How well do first-principles methods describe LaPd2B2C (I4/mmm)?

Superconducting temperature
- calculated, anisotropic Eliashberg theory in PBEsol: 1.3 K
- calculated, isotropic Eliashberg theory in PBEsol: 0.9 K
- measured: 1.8 K (LuNi2B2C type)

Lattice constant a
- calculated, r2SCAN: 3.959 Å
- measured: 3.95 Å (polycrystal, powder X-ray diffraction)

Lattice constant c
- calculated, r2SCAN: 10.3 Å
- measured: 10.24 Å (polycrystal, powder X-ray diffraction)